Computed values

Crystal & Space group & Case & Method & Remark & Result & measured \\
\hline
MoCr$_{4}$Pt & F$\bar{4}$3m, #216 & substitutional iron on the chromium site, 1 of 16 replaced & LAK & doubtful: it includes the strain energy of another functional's geometry & energy of substitution 0.31 eV & - \\
K$_{2}$Na$_{2}$ThO$_{4}$ & C2/m, #12 & substitutional rubidium on the potassium site, 1 of 6 replaced & hybrid DFT (HSE06) & - & energy of substitution 0.18 eV & - \\
TaV$_{5}$W$_{6}$ & Immm, #71 & - & r²SCAN-L & doubtful: it includes the strain energy of another functional's geometry & formation energy per atom -0.05 eV per atom & - \\
Bi$_{2}$OS$_{2}$ & C2/m, #12 & - & HSE06+D3 & - & calculated smallest direct gap 2.204 eV & Bi2OS2 (P4/nmm): optical gap 0.99 eV (from a Tauc plot that assumes a direct transition, at an unstated temperature, by diffuse reflectance, on a powder) \\
Pt$_{5}$Ni$_{4}$ & C2/m, #12 & (100) surface plane, 8.0 Å thick layer & r²SCAN+rVV10 & - & magnetization M 0.61 μB per atom & - \\
HfTiSi & P-62m & (10-10) surface, 12.0 Å film & DFT (r2SCAN) & - & density of electronic states g(E) within roughly 0.2 eV on either side of the Fermi level 0.835 states/eV per atom & - \\
Zr$_{2}$TaRh & P4/mmm, #123 & neutral zirconium-on-tantalum antisite defect, 32 atoms per supercell, pure elements as reference & r²SCAN+SOC & doubtful: it includes the strain energy of another functional's geometry & E$_{f}$ 0.00 eV & - \\
Ni$_{5}$InP & P4/mmm, #123 & substitutional arsenic on the phosphorus site, 1 of 4 replaced & DFT (r2SCAN) & - & energy of substitution 1.15 eV & - \\
Hf$_{5}$NbIn$_{2}$ & C2/m, #12 & substitutional zinc on the indium site, 1 of 8 replaced & r²SCAN+rVV10+SOC & - & density of electronic states g(E) within roughly 0.4 eV on either side of the Fermi level 0.839 states/eV per atom & - \\
ordered Cd$_{0.2}$Hg$_{0.8}$S$_{0.2}$Se$_{0.8}$ & Imm2, #44 & (100) surface plane, 8.6 Å thick layer & DFT (r2SCAN) & - & electron affinity (EA) 4.71 eV & - \\
LaCu$_{2}$GaGe & I4mm, #107 & - & DFT (r2SCAN) & - & length of lattice vector a 4.246 angstrom; c lattice constant 10.10 angstrom & - \\
Co$_{4}$Pd$_{3}$Pt$_{2}$Ni$_{4}$ & Cm, #8 & - & DFT (r2SCAN) & - & density of electronic states g(E) within roughly 0.4 eV on either side of the Fermi level 0.884 states/eV per atom; spin polarization ratio near the Fermi energy -68.41 %; maximum site-projected spin moment 2.100 μB & - \\
KCdAs & P4/nmm & (100) surface, 4.5 Å film & PET-OMat-S (machine-learned potential) & - & specific surface energy 0.30 J/m^2 & - \\
LaIrSbO6 & P312 & (11-20) surface, 10.6 Å film & DFT (r2SCAN) & - & average nearest-neighbor distance 1.993 angstrom; height difference between the highest and lowest nuclei in the film 9.710 angstrom; minimum interatomic distance 1.848 angstrom & - \\
c-Hf$_{3}$N$_{4}$ & - & substitutional manganese on the hafnium site, 4.17% Mn substitution & DSH & doubtful: the moment doesn't fit the electron count, so bands are partly filled on this k-mesh & calculated max. energy gap near E$_{F}$ 1.161 eV; calculated HOMO-LUMO gap 0.000 eV; total magnetic moment per cell 3.75 μB; maximum site-projected spin moment 4.019 μB & undoped Hf3N4 (cubic Th3P4 type, I-43d): band gap 1.8 eV (nearly direct; spectroscopy combined with theory, soft X-ray spectroscopy) \\
AuGaTe2 & I-42d & neutral O interstitial, 32-atom cell & DFT (r2SCAN) & - & maximum displacement of a host atom from its unrelaxed position 0.619 angstrom & - \\
LaGaOSe2 & Pca21 & Ge substituting for Ga, 1 in 8 & DD-r²SCANH & doubtful & calculated max. energy gap near E$_{F}$ 1.187 eV & - \\
Cu$_{3}$AgIn$_{4}$Te$_{8}$ & R3m, #160 & - & hybrid DFT (HSE06) & - & density of electronic states g(E) within roughly 0.4 eV on either side of the Fermi level 0.057 states/eV per atom & - \\
NbPt$_{5}$Cu$_{2}$ & C2/m, #12 & neutral niobium-on-platinum antisite defect (next to 4 Nb and 8 Pt), 32-atom supercell & DFT (r2SCAN) & - & density of electronic states g(E) within roughly 0.4 eV on either side of the Fermi level 0.565 states/eV per atom & - \\
K2NiF4-type Sr$_{2}$VO$_{4}$ & - & substitutional potassium on the vanadium site, 1 of 5 replaced & DFT-PBEsol & - & energy of substitution 5.83 eV & - \\
CrNi5Zn4 & P4/mmm & (110) surface, 3.6 Å film & hybrid DFT (HSE06) & - & work function 4.41 eV & - \\
FeCo$_{2}$PtNi$_{4}$ & P4mm, #99 & neutral nickel-on-platinum antisite defect, 32-atom supercell & DFT (r2SCAN) & - & density of electronic states g(E) within roughly 0.4 eV on either side of the Fermi level 0.841 states/eV per atom; spin polarization ratio near the Fermi energy -65.51 %; total magnetic moment per cell 40.28 μB; maximum site-projected spin moment 3.119 μB & - \\
TiMoSi$_{4}$ & C2/m, #12 & (110) surface plane, 10.1 Å thick layer & DFT-PBEsol & - & work function 4.03 eV & - \\
Ba$_{5}$SrS$_{6}$ & C2/m, #12 & - & hybrid DFT (HSE06) & - & average volume per atom 32.0 Å^3/atom & - \\
Cd$_{2}$ZnSe$_{3}$ & Cmc2$_{1}$, #36 & (110) surface plane, 12.3 Å thick layer & GAM & - & calculated E$_{gap}$ 1.49 eV & bulk Cd2ZnSe3 (alloy, P63mc): band gap 1.99 eV (295 K, photoluminescence) \\
Sc$_{3}$As$_{2}$ & Pnma, #62 & - & LDA+SOC & - & density of electronic states g(E) within roughly 0.4 eV on either side of the Fermi level 0.864 states/eV per atom & - \\
Sc$_{4}$SbBi$_{3}$ & P2/c, #13 & (110) surface plane, 10.6 Å thick layer & HISS & doubtful & calculated E$_{gap}$ 0.34 eV & - \\
CsI$_{2}$Br & Pnma, #62 & (001) surface plane, 14.5 Å thick layer & hybrid DFT (HSE06) & - & specific surface energy 0.06 J/m^2 & - \\
TiPd$_{9}$Al$_{2}$ & P4/mmm, #123 & substitutional platinum on the palladium site (site 3 of 4), 1 of 36 replaced & r²SCAN+SOC & - & density of electronic states g(E) within roughly 0.4 eV on either side of the Fermi level 0.586 states/eV per atom & - \\
Na$_{3}$Ca$_{2}$TaO$_{6}$ & Fddd, #70 & (001) surface plane, 9.8 Å thick layer & HSEsol & - & calculated E$_{gap}$ 3.91 eV & - \\
Pb3SnS3Se & Cm & neutral Pb vacancy (site 6 of 6), 48-atom cell, from the pure elements & OFR2 & doubtful: it includes the strain energy of another functional's geometry & E$_{f}$ 1.54 eV & - \\
Bi$_{2}$SSe$_{2}$ & Pnma, #62 & - & HSEsol & - & calculated E$_{gap}$ 1.57 eV & - \\